DFT results

r2SCAN meta-GGA predicts that intermetallic HfPd<sub>2</sub> (Immm) (on the lattice of TaPd2) has a D(E) averaged from about 0.2 eV below to about 0.2 eV above E<sub>F</sub> of 0.505 states/eV per atom, a Fermi-surface average of v<sub>F</sub> of 5.025 10⁵ m/s, a direction-averaged ω<sub>p</sub> of 5.018 eV and a bulk resistivity × MFP, directional mean of 11.62 10⁻¹⁶ Ω m².
HSE06 hybrid DFT predicts that Pd2HfGe2 (I4/mmm) has a cell volume per atom of 16.8 Å³ per atom.
When unstrained ZnAg2SiO4 (Pc) is measured, the volume is 12.98 Å³/atom (diffraction). DFT (PBEsol) gives ZnAg<sub>2</sub>SiO<sub>4</sub> (Pc) (+0.5% uniaxial strain along [001]) a cell volume per atom of 12.8 Å³ per atom.
DFT (PBEsol) gives ZnBeGe<sub>2</sub>As<sub>4</sub> (I-4) (+0.5% uniaxial strain along [110]) a cell volume per atom of 21.0 Å³ per atom.